Computed values

crystal  space group  system  method  result  lab value
K2(AsF6)F  Cmcm  -  r2SCAN  heat of formation -2.61 eV/atom  -
MoMn2B4  Immm  -  r2SCAN  crystallographic density Dx 6.92 g/cm3; energy relative to the most stable decomposition products 12 meV/atom; cohesive energy 5.71 eV/atom; total density of states (TDOS) at EF 0.32 per eV per atom  -
Fe5Ti3O12  P1  -  r2SCAN+U  net magnetization 0.60 μB per atom  -
Hf7Sn3O20  Pc  compare: mixture  RPBE  RPBE equilibrium volume 12.78 Å³/atom; formation energy computed using the RPBE functional -2.705 eV/atom  -
SrGaGe  P-6m2  -  r2SCAN  shear modulus 33.3 GPa; Young modulus 82 GPa  -
Ba2Zn(BO3)2  R-3m  -  r2SCAN  V/N 12.5 Å³/atom  Ba2Zn(BO3)2 (Pca21): volume 15.12 Å³/atom (diffraction)
Mg4P2Te  I-4m2  -  HSE06  theoretical smallest direct band-gap energy Eg,dir 2.52 eV; crystallographic density Dx 2.71 g/cm3; energy relative to the most stable decomposition products 77 meV/atom  -
Cs3NiGeO5  Cm  -  r2SCAN+U  heat of formation -1.60 eV/atom  -